Calculated properties

When Y2NaAgS4 [Pm] is calculated with TASK, the directional harmonic mean hole mass ⟨1/m$_{h}$*⟩⁻¹ is 1.176 m₀. We ran r2SCAN on rhombohedral AlN [R3m] (at 7.5 gigapascals) and found that its length of lattice vector a is 3.060 angstrom, its unit cell dimension c is 37.22 angstrom, its D$_{calc}$ is 3.381 g/cm^3, its average distance from each atom to its closest neighbor is 1.868 angstrom, its distance from nitrogen to the closest atom in its first coordination shell is 1.866 angstrom and its distance from N to its farthest first-shell neighbor is 1.877 angstrom. Measurements on AlN (P63mc) at ambient pressure find a density of 3.255 g/cm³ (ceramic, 98-99.8% purity). When cubic TiNb$_{2}$ [Fd$\bar{3}$m] is calculated with HISS, the DOS near E$_{F}$ (about ±0.2 eV) is 1.619 states/eV per atom. We ran r2SCAN+D3(BJ) on LiZnH3 [R-3c] and found that its V/N is 9.2 A^3/atom. When cubic BN [F$\bar{4}$3m] ([110], [001] shear strain component = +0.75%) is calculated with rSCAN, the theoretical electronic band gap is 4.99 eV. Measurements on unstrained BN (zincblende, F-43m) find a band gap of 6.36 eV (298 K). We ran r2SCAN on orthorhombic GeSi$_{2}$ [Imma] and found that its V/N is 20.9 A^3/atom. When KNbO3 [Amm2] (-2.4% biaxial strain in the (001) plane) is calculated with r2SCAN, the length of lattice vector a is 3.871 angstrom, the unit-cell edge length b is 5.579 angstrom, the unit cell dimension c is 5.845 angstrom, the D$_{calc}$ is 4.737 g/cm^3, the average distance from each atom to its closest neighbor is 2.059 angstrom and the distance from potassium to the closest atom in its first coordination shell is 2.744 angstrom. When KNbO3 (perovskite, Amm2) is measured, a = 4.007 Å (on the paper's own axes). When unstrained KNbO3 (orthorhombic, Amm2) is measured, the density is 4.617 g/cm³. When tetragonal BaCu$_{2}$Se$_{2}$ [I4/mmm] is calculated with PBEsol, the theoretical min. direct gap is 0.267 eV. When BaCu2Se2 (Pnma) is measured, the band gap is 1.8 eV (powder, 295 K, diffuse reflectance). When triclinic OsSi$_{4}$As$_{4}$ [P1] (lattice parameters set to OsSi$_{4}$P$_{4}$ values) is calculated with HSE06, the theoretical electronic band gap is 2.04 eV. We ran rVV10 on monoclinic Sb$_{3}$InSe$_{2}$S$_{2}$Te$_{2}$ [Cm] (lattice parameters set to Sb$_{3}$GaSe$_{2}$S$_{2}$Te$_{2}$ values) and found that its lowest q = 0 optical phonon frequency ν$_{opt}$ (minus sign if imaginary) is 32.17 cm-1. We ran PET-OMAD-S+D3(BJ) (machine-learned potential) on triclinic InSe [P$\bar{1}$] (remark: doubtful: it relaxed to a cell whose proportions differ from the given one's by over 8%) and found that its V/N is 23.8 A^3/atom. We ran PBEsol on Ca2PbS3 [P-3m1] and found that its enthalpy of formation is -1.64 eV/atom. When tetragonal Mn$_{3}$MoRu$_{2}$ [P4/mmm] is calculated with LAK (remark: doubtful), the DOS near E$_{F}$ (about ±0.2 eV) is 0.651 states/eV per atom, the DOS spin polarization near E$_{F}$ is 59.13 % and the largest on-site spin moment is 3.497 Bohr magnetons. We ran LDA on rhombohedral La$_{2}$CoSn [R3m] and found that its V/N is 24.3 A^3/atom. We ran PBEsol on double perovskite Cs$_{2}$NaInF$_{6}$ (remark: without LO-TO splitting) and found that its maximum zone-center phonon frequency (no LO-TO splitting) is 470 cm-1. We ran G0W0+BSE on cubic BAs (under uniaxial strain of +1% in the [001] direction) and found that its n(589 nm) with excitonic effects is 3.380. In the lab, unstrained BAs (zincblende, F-43m) shows a refractive index of 3.04 (at 908 nm).